formula & space group & system & theory & remark & result & observed \\
\hline
monoclinic Hg2Al3GaTe8 & C2, no. 5 & - & LDA & doubtful: it includes the strain energy of another functional's geometry & ΔHf -0.31 eV per atom & - \\
cubic TeSe2 & Pa-3, no. 205 & - & rSCAN & - & DOS within ~0.4 eV of EF 0.321 states/eV per atom & - \\
trigonal MoCl6 & P-31m, no. 162 & under an applied pressure of 1 GPa & HSE06+D3 & - & computed bandgap energy 1.86 eV & - \\
monoclinic GaAlN2 & Cm, no. 8 & (100) plane strained biaxially by +0.75% & MACE-MPA-0 (machine-learned potential) & - & energy relative to the unstrained structure 1.584 meV/atom; half-trace of the in-plane stress tensor (compression negative) 2.991 GPa & - \\
monoclinic SrBa2YTe4 & P2/m, no. 10 & with the lattice vectors of SrCa2YTe4 & GGA-PBEsol & - & DOS within ~0.2 eV of EF 0.253 states/eV per atom; polycrystalline shear modulus in the Voigt-Reuss-Hill approximation 28.90 GPa; Hill-averaged Young's modulus 76.63 GPa; Hill-averaged Poisson ratio 0.326; polycrystalline longitudinal sound velocity 4.177 km/s; shear sound speed (polycrystalline) 2.123 km/s & - \\
orthorhombic V2AlB2 & Cmmm, no. 65 & - & MACE-MPA-0 (machine-learned potential) & - & polycrystalline shear modulus in the Voigt-Reuss-Hill approximation 154.3 GPa; Hill-averaged Young's modulus 383.8 GPa; Hill-averaged Poisson ratio 0.243; polycrystalline longitudinal sound velocity 9.640 km/s; shear sound speed (polycrystalline) 5.615 km/s; Debye temperature (elastic) 854.8 K & - \\
PInO3 & Pnma & - & r²SCAN & - & ΔHf -1.82 eV per atom & - \\
orthorhombic Mo2Ir & Cmcm, no. 63 & - & GGA-PBEsol & - & cell volume per atom 14.9 Å3/atom & - \\
trigonal ZrPt2SSe5 & P3m1, no. 156 & - & r2SCAN+rVV10 & - & computed bandgap energy 0.15 eV & - \\
cubic Cs2NaCoC6N6 & Fm-3m, no. 225 & (001) plane strained biaxially by +2.4% & GGA-PBEsol & doubtful & electron effective mass m* 6.15 m_0 & - \\
monoclinic Sn6Ge7C3 & Pm, no. 6 & - & GGA-PBEsol & - & cell volume per atom 23.9 Å3/atom & - \\
cubic Cs3RbBr4 & Im-3m, no. 229 & - & PET-MAD-S 1.6 (machine-learned potential) & - & ΔHf -2.11 eV per atom & - \\
BAl5N5Sb & P3m1 & - & rSCAN & - & DOS within ~0.4 eV of EF 0.109 states/eV per atom & - \\
orthorhombic SrCo3O4 & Cmmm, no. 65 & - & MACE-MPA-0 (machine-learned potential) & - & cell volume per atom 14.6 Å3/atom & - \\
rhombohedral Hg2Zn3S2Te3 & R3m, no. 160 & - & MACE-MPA-0 (machine-learned potential) & without LO-TO splitting & highest phonon wavenumber at q = 0 (without LO–TO splitting) 263 1/cm & - \\
triclinic C11H12FIN4O3 & P1, no. 1 & under an applied pressure of 2 GPa & HSE06+D3(BJ) & - & computed lowest direct band-gap energy E_dir 3.897 eV & - \\
SbI3 & P-31m & - & BEEF-vdW & - & computed bandgap energy 2.02 eV & SbI3 (R-3): band gap = 2.1 eV (single crystal, 295 K, optical absorption) \\
monoclinic MnO (manganous oxide) & Cm, no. 8 & under an applied pressure of 2 GPa & HSE & - & net magnetization 0.00 Bohr magnetons per atom & - \\
monoclinic PbMgSe2 & C2/m, no. 12 & - & r²SCAN & - & mean distance d_avg of the 6 nearest atoms from the Mg site 2.836 Å & - \\
tetragonal Mg2Cu2BiSb & P-4m2, no. 115 & - & SevenNet-0 (machine-learned potential) & without LO-TO splitting & highest phonon wavenumber at q = 0 (without LO–TO splitting) 211 1/cm & - \\
FePt2Ga & P4/mmm & - & MS-PBEl & - & DOS within ~0.2 eV of EF 0.352 states/eV per atom; mean magnitude of the group velocity on the Fermi surface 3.274 10⁵ m/s; spin polarization P close to the Fermi level -55.93 %; largest local magnetic moment (spin contribution) 2.885 μ_B & - \\
cubic K (elemental potassium) & Im-3m, no. 229 & - & r²SCAN & - & DOS within ~0.2 eV of EF 0.701 states/eV per atom; mean magnitude of the group velocity on the Fermi surface 8.986 10⁵ m/s; polycrystalline shear modulus in the Voigt-Reuss-Hill approximation 1.29 GPa; Hill-averaged Young's modulus 3.44 GPa; stiffness matrix element C11 3.97 GPa; stiffness matrix element C12 3.17 GPa & shear modulus = 1.3 GPa (bcc), Young's modulus = 3.53 GPa (bcc), C11 = 3.7 GPa (cubic, single crystal, 295 K), C12 = 3.14 GPa (A2, single crystal, 298 K, adiabatic) \\
orthorhombic SrYMg4Pt2 & Amm2, no. 38 & +1% uniaxial deformation along [100] & GGA-PBEsol & - & cell volume per atom 22.6 Å3/atom & - \\
Cs4ZnCdSb2H2 & Pm & +1% uniaxial strain along [001] & PBEsol+D3(BJ) & - & computed bandgap energy 1.32 eV & - \\
monoclinic InCrGaF6 & C2, no. 5 & - & GGA-PBEsol & - & frequency of the lowest Γ-point optical mode (negative values denote imaginary frequencies) 57.53 1/cm & - \\
orthorhombic Sc2CoRh3Sn2 & Fmmm, no. 69 & +1.5% uniaxial deformation along [100] & HSE12s & - & DOS within ~0.2 eV of EF 0.370 states/eV per atom & - \\
rhombohedral Pb7Se3Te4 & R-3m, no. 166 & ordering with R-3m symmetry, 14% of pairs unlike & MACE-MPA-0 (machine-learned potential) & - & energy difference ΔE with respect to the R3m ordered configuration 0.521 meV/atom & - \\
Ta4FeP & P4/mcc & -2.4% biaxial strain in the (001) plane & SevenNet-l3i5 (machine-learned potential) & - & cell volume per atom 15.8 Å3/atom & - \\
HfNi2Si2 & I4/mmm & +1.5% uniaxial strain along [100] & HSE & - & DOS within ~0.2 eV of EF 0.317 states/eV per atom & - \\
rhombohedral Ge2BiNbO6 & R3, no. 146 & - & optB88-vdW & - & electron effective mass m* 1.86 m_0 & - \\
cubic Ag12In3Bi & Im-3m, no. 229 & -1.2% uniaxial deformation along [001] & r²SCAN & - & cell volume per atom 18.9 Å3/atom & - \\
TiCo2Ge & Pm-3m & - & GGA-PBEsol & - & DOS within ~0.4 eV of EF 0.896 states/eV per atom; spin polarization P close to the Fermi level -6.21 %; polycrystalline shear modulus in the Voigt-Reuss-Hill approximation 44.34 GPa; Hill-averaged Young's modulus 123.4 GPa; maximum zone-centre phonon frequency ω_max of the modelled cell 326.1 1/cm; largest local magnetic moment (spin contribution) 0.832 μ_B & - \\